Computed values

Calculations on GdOs2CP [Cmcm] with r2SCAN meta-GGA yield a magnitude of e²qQ/h at the Os site of 165 MHz, a highest NQR transition frequency for Os of 84.4 MHz, a P-site V_zz of -0.48 ×10²¹ V/m² and a quadrupole asymmetry parameter for phosphorus of 0.84.
Calculations on Si(111) (Fd-3m) on top of PtS2(0001) (P-3m1) with r2SCAN+rVV10 yield an interface separation energy of 0.89 J/m2 and an interfacial dipole of -1.09 eV.
With HSE06 + spin-orbit coupling, we obtain for WMo2Se4S2 [P3m1] an intrinsic Seebeck coefficient along the c axis at 600 K of 1117 μV/K and an intrinsic Seebeck coefficient along the c axis at 900 K of 664 μV/K.
With r2SCAN with HSE06 band edges, we obtain for magnesium on the scandium site in Ba3Sc4O9 [R-3m] (growth environment most conducive to this defect, lattice site 6c (0, 0, 0.28)) a charge-state 0 formation energy (E_F at the VB maximum) of 1.28 eV and a charge-state -1 formation energy (E_F at the VB maximum) of 2.08 eV.
Calculations on the 197Au Mössbauer spectrum of SrLaPtAu [Amm2] with r2SCAN meta-GGA yield a QS(Au) of 1.52 mm/s, an Au-site V_zz of 13.8 ×10²¹ V/m² and a quadrupole asymmetry parameter for gold of 0.48.
Calculations on TaMoRhPt [Pmmm] with r2SCAN meta-GGA yield a magnitude of e²qQ/h at the Mo site of 1.55 MHz, a highest NQR transition frequency for Mo of 0.460 MHz, a quadrupole asymmetry parameter for rhodium of 0.45, a Pt-site V_zz of -5.64 ×10²¹ V/m² and a quadrupole asymmetry parameter for platinum of 0.62.
Calculations on CdGeN2 [I-42d] with r2SCAN meta-GGA (remark: signs depend on the cell's orientation) yield a r63 Pockels coefficient of -0.04 pm/V.
Calculations on HfZrAu2Ga2 [P-6m2] with r2SCAN meta-GGA yield an Au-site V_zz of 7.81 ×10²¹ V/m², a quadrupole asymmetry parameter for gold of 0.00, a magnitude of e²qQ/h at the Au site of 103 MHz and a highest NQR transition frequency for Au of 51.6 MHz.
Calculations on CoPd2Au [R-3m] with r2SCAN + spin-orbit coupling yield an orbital moment μ_L of Pd for spins parallel to the a axis of 0.021 Bohr magnetons.
With r2SCAN+rVV10, we obtain for Sr2BiGaS5 [Cmc2_1] a root-mean-square displacement of Sr along one axis at 298 K of 0.107 Å, a root-mean-square displacement of Bi along one axis at 298 K of 0.097 Å, a root-mean-square displacement of Ga along one axis at 298 K of 0.097 Å and a root-mean-square displacement of S along one axis at 298 K of 0.102 Å.
Experimentally, VPt2 (Immm) has a formation enthalpy of -111.6 kJ/mol, or -0.3856 eV/atom (direct synthesis calorimetry at 1473 K). With r2SCAN0, we obtain for MoPt2-type VPt2 a formation energy of -0.84 eV/atom.
Calculations on CoV3O8 [P1] with r2SCAN+U yield a m_h at 4° to [100] of 1.9 m0 and a hole effective mass m_h* at 21° from [010] of 21 m0.
Calculations on Cs8I3Br4 [C2/m] with r2SCAN+rVV10 yield a formation energy relative to the convex hull of 63 meV atom⁻¹, a cohesive energy (E_coh) of 2.86 eV/atom, a crystallographic density D_x of 3.54 g cm⁻³ and a formation energy with SOC of -1.751 eV/atom.
Calculations on an oxygen vacancy in bixbyite Y2O3 (growth conditions most conducive to defect formation) with r2SCAN with HSE06 band edges (remark: further charges may be stable) yield a charge-state +2 formation energy (E_F at the VB maximum) of -6.63 eV, a charge-state +1 formation energy (E_F at the VB maximum) of -3.66 eV, a charge-state 0 formation energy (E_F at the VB maximum) of 0.53 eV, a charge-state -1 formation energy (E_F at the VB maximum) of 5.82 eV and a charge-state -2 formation energy (E_F at the VB maximum) of 11.59 eV.
Calculations on Ba3Ir(CN)3 [P6_3/m] (T = 300 K) with r2SCAN meta-GGA yield an intragrain lattice thermal conductivity along c for a grain size of 100 nm of 2.3 W/mK.
Calculations on La5Mg2Ru3 [I2_13] with r2SCAN meta-GGA yield a shear modulus G of 10.9 GPa, a modulus of elasticity in tension of 30.8 GPa and a Ranganathan–Ostoja-Starzewski anisotropy index of 2.8.
Calculations on the barium self-interstitial in Ba2In2O5 [Ima2] (growth conditions most conducive to defect formation) with r2SCAN with HSE06 band edges (remark: further charges may be stable) yield a charge-state +2 formation energy (E_F at the VB maximum) of -1.07 eV, a charge-state +1 formation energy (E_F at the VB maximum) of 1.04 eV and a charge-state 0 formation energy (E_F at the VB maximum) of 3.21 eV.
With r2SCAN meta-GGA, we obtain for CaIrGa [Imma] an Ir-site V_zz of -26.4 ×10²¹ V/m² and a quadrupole asymmetry parameter for iridium of 0.54.
With r2SCAN meta-GGA, we obtain for Cu2CdGeTeS3 [Cm] a Ge a-axis RMS displacement at 298 K of 0.091 Å, an rms displacement of Ge along the b axis at 298 K of 0.095 Å, a r.m.s. amplitude of thermal vibration of Ge along the c-axis at T = 298 K of 0.090 Å, a Te a-axis RMS displacement at 298 K of 0.099 Å, an rms displacement of Te along the b axis at 298 K of 0.106 Å and a r.m.s. amplitude of thermal vibration of Te along the c-axis at T = 298 K of 0.108 Å.
Calculations on the sulfur self-interstitial in Zr2SeS3 [C2/m] with HSE06 hybrid DFT (remark: further charges may be stable) yield a (0/2−) level relative to the valence band maximum of 1.13 eV and a (0/2−) level's depth below the conduction band minimum of 0.22 eV.
With r2SCAN meta-GGA, we obtain for TiAuZn4 [P6/mmm] a magnitude of e²qQ/h at the Au site of 278 MHz and a highest NQR transition frequency for Au of 139 MHz.
Calculations on AgCu4F7 [Imm2] with r2SCAN meta-GGA yield a root-mean-square displacement of Ag along one axis at 298 K of 0.173 Å, a root-mean-square displacement of Cu along one axis at 298 K of 0.115 Å and a root-mean-square displacement of F along one axis at 298 K of 0.145 Å.
Calculations on the 197Au Mössbauer spectrum of PdAuO2 [C2/m] with r2SCAN meta-GGA yield a QS(Au) of -2.51 mm/s, an Au-site V_zz of -23.7 ×10²¹ V/m² and a quadrupole asymmetry parameter for gold of 0.03.
Calculations on YIrGe2 [Immm] with HSE06 + spin-orbit coupling yield an intrinsic Seebeck coefficient along the a axis at 600 K of -2 μV/K and an intrinsic Seebeck coefficient along the a axis at 900 K of -1 μV/K.